Calculated properties

cobalt diphosphide (P2₁/c) by BLYP → V/N 14.0 Å³/atom
RbOs₂O₆ β-pyrochlore by AM05 → μ_spin(Os) 0.00 μB
lanthanum copper oxyselenide (P4/nmm) by r2SCAN0 → calculated energy band gap 3.74 eV; vs experiment: band gap 2.8 eV (powder, diffuse reflectance absorption edge)
cubic sodium wolframate by r²SCAN → static dielectric constant ε0 5.6; vs experiment: static permittivity 5.7 (ceramic, microwave frequency, cold sintered, optimized sintering and heat treatment)